DFT results

| compound | space group | case | theory | remark | average electron effective mass [m_e] | expt. |
|---|---|---|---|---|---|---|
| BaSiSb2O8 | C2/m, #12 | - | mBJ | - | 0.63 | - |
| SrKP | P4/nmm, #129 | - | PBEsol | - | 0.27 | - |
| Ba2AsTaO6 | Fm-3m, #225 | - | WC | - | 0.64 | - |
| IrRbS2 | P-3m1, #164 | - | TM | - | 0.44 | - |
| BeCd7S6Se2 | P3m1, #156 | - | TASK | - | 0.23 | - |
| CH7N7O4 | Pc | -3% biaxial strain in the (001) plane, other dimensions held | r²SCAN+D4 | - | 5.20 | - |
| TaLaN2O | Fmmm, #69 | +1.5% biaxial strain in the (001) plane | r2SCAN | - | 0.38 | - |
| AuP3O8 | C2/m, #12 | - | TPSS | - | 0.60 | - |
| AlWO4 | C2/m, #12 | +1.2% biaxial strain in the (001) plane | GLLB-SC | doubtful | 4.83 | - |
| YInCO | R-3m | - | PBEsol | - | 0.23 | - |
| C3H12AlN | R3m | - | PBEsol | - | 1.70 | - |
| C5H8NO3PS | P2_1/c, #14 | at 1.5 GPa | rVV10 | doubtful: two programs disagree under rVV10 | 6.71 | - |
| YMg2SbO6 | R3, #146 | +3.6% shear strain between [0001] and [1-100] | TASK | - | 0.62 | - |
| C8H4N2S2 | P2_1/c, #14 | at 4.5 GPa | r²SCAN+D3(BJ) | - | 3.49 | - |
| zinc-blende CdSe | F-43m | - | HSE12s | - | 0.12 | CdSe (F-43m): electron mass = 0.119 m_e (film, doped, 10.5 nm, 4.2 K, cyclotron resonance) |
| C2Cl4N3P | Cmcm, #63 | at 1 GPa | LDA | - | 3.09 | - |